compound  space group  case  experimental value  method  remark  result
VReS3Se  P3m1  same cell size and shape as WReS3Se  -  rVV10  doubtful: the cells may be in different spin or electronic states, so their differences needn't come from the stated change  D(E) averaged from about 0.2 eV below to about 0.2 eV above EF 0.823 states/eV per atom
Zn4S2SeTe  Pm  -  -  Stillinger-Weber (force field)  -  modulus of rigidity (Hill average) 35.48 GPa; E_VRH 93.54 GPa; ν_VRH 0.318; longitudinal wave speed cL in a polycrystal 5.250 km s⁻¹; speed of sound (shear waves, polycrystal) 2.711 km s⁻¹; Debye characteristic temperature from elastic data 318.3 K
MgTi2O4  Fd-3m  +3% equibiaxial strain in (110)  -  PET-OMat-S (machine-learned potential)  -  E_strained − E_unstrained 14.45 meV atom⁻¹; average of the two in-plane principal stresses (tension taken as positive) 6.983 GPa
Al4NAs3  Amm2  -  -  r²SCAN  -  lowest ω_opt(Γ) (< 0 if imaginary) 63.13 cm^-1
Ca4P2HI  R-3m  -  -  r²SCAN  -  D_calc 2.831 g/cc; ⟨dNN⟩ 2.898 Å; cell parameter a 4.244 Å; unit cell dimension c 39.50 Å; average distance from the P site to its 6 nearest neighbors 2.829 Å
RbCsGaF5  Pmmm  -  -  LDA  -  V/N 18.7 A^3/atom
PtAg3  Pm-3m  +2% equibiaxial strain in (111)  -  PET-OMAD-S (machine-learned potential)  -  E_strained − E_unstrained 8.301 meV atom⁻¹; average of the two in-plane principal stresses (tension taken as positive) 3.981 GPa
MgS  P42/mnm  -2% equibiaxial strain in (110)  -  GGA-PBEsol  -  calculated minimum vertical band gap 3.371 eV
D019 WIr3  P63/mmc  -  volume = 14.35 Å³/atom (diffraction)  AM05  -  V/N 14.2 A^3/atom
Hf4ZnGeC2  P-6m2  on the lattice of Hf4AuGeC2  -  v2-sregTM  doubtful: the average over energy may be far from the value at the Fermi level itself, and can even change the other way  D(E) averaged from about 0.2 eV below to about 0.2 eV above EF 0.418 states/eV per atom
AlB2-type ScB2  -  +1.6% equibiaxial strain in (0001)  unstrained ScB2 (P6/mmm): volume = 10.08 Å³/atom (diffraction)  TM  -  V/N 10.2 A^3/atom
Nb3WC2N2  Pmm2  -  -  PET-OMat-S (machine-learned potential)  -  formation energy from the elements -0.54 eV per atom
ZrPtGe  F-43m  (001) plane strained biaxially by -4.5%, remaining dimensions unchanged  -  DD-r²SCANH  -  calculated minimum vertical band gap 2.454 eV
BaNb2O6  C2/m  -  BaNb2O6 (P21/c): volume = 13.86 Å³/atom (diffraction)  r²SCAN+D3(BJ)  -  V/N 15.5 A^3/atom
CdIn2SiN4  I-42m  P = 10 GPa  -  mBEEF  -  calculated minimum vertical band gap 1.506 eV
BaSrHgP2  Cmc21  -  -  PET-OMat-S (machine-learned potential)  -  lowest ω_opt(Γ) (< 0 if imaginary) 46.46 cm^-1